Computed values

Zr30RuSn18Si5 (R-3m) by DFT-r2SCAN => bulk elastic modulus 117 GPa
CuScS2 (P3m1) by DFT-PBEsol => bulk elastic modulus 97 GPa
Pt31MoS32 (Imm2) by DFT-r2SCAN => bulk elastic modulus 140 GPa
B20 RuGe (P2_13) by DFT-PBEsol => bulk elastic modulus 197 GPa
ε-Bi2O3 (Pccn) by DFT-r2SCAN => bulk elastic modulus 28 GPa [experiment: Bi2O3 (alpha, monoclinic, P21/c): bulk modulus = 85.4 GPa (powder, 300 K, high-pressure synchrotron XRD)]
ordered Ge0.25Si0.75 (P-4m2) by DFT-r2SCAN => bulk elastic modulus 91 GPa
MnTiSe4 (P2/m) by r2SCAN+rVV10 => bulk elastic modulus 34 GPa
pyrochlore Bi2Os2O7 by DFT-r2SCAN => bulk elastic modulus 198 GPa
ZrPdZn (P6_3/mmc) by DFT-r2SCAN => bulk elastic modulus 135 GPa
cubic KNbO3 by DFT-r2SCAN => bulk elastic modulus 195 GPa [experiment: KNbO3 (Amm2): bulk modulus = 142 GPa (high-pressure X-ray diffraction)]
Na5AgGe2S7 (C2/c) by DFT-r2SCAN => bulk elastic modulus 30 GPa
PuNi3-type NdIr3 by DFT-r2SCAN => bulk elastic modulus 211 GPa